DFT results

* paraelectric SnPS$_3$, +0.75% equibiaxial strain in (001): PET-OMat-S (machine-learned potential) volume 24.4 Å^3/atom [experiment: unstrained SnPS3 (P21/c): volume = 22.66 Å³/atom (diffraction)]
* ordered PbHf$_{0.5}$Ti$_{0.5}$O$_3$ in P4mm: DFT (PBE) (remark: doubtful: it includes the strain energy of another functional's geometry) formation energy -2.45 eV/atom
* PbSiO4 in Cmmm: SevenNet-0+D3(BJ) (machine-learned potential) formation energy -1.63 eV/atom
* ZrNb2N3 in C2/m: SevenNet-l3i5 (machine-learned potential) formation energy -1.20 eV/atom
* Hf3Si3N8 in C2, on the lattice of Si3Ge3N8: revPBE computed E$_{gap}$ 1.50 eV
* molybdenum(IV) telluride, freestanding sheet, biaxial in-plane strain ε = +2%: hybrid DFT (HSE06) EA 3.72 eV
* ordered Cd$_{0.5}$Zn$_{0.5}$S in P3m1, ε_[0001] = -3.6%, uniaxial: DFT (PBEsol) elastic strain energy 8.712 meV per atom, stress along the uniaxial loading direction (positive for tension) -3.333 GPa
* Mg$_4$AlNbO$_8$ in I$\bar{4}$: MACE-MPA-0+D3(BJ) (machine-learned potential) bulk modulus B$_0$ 86 GPa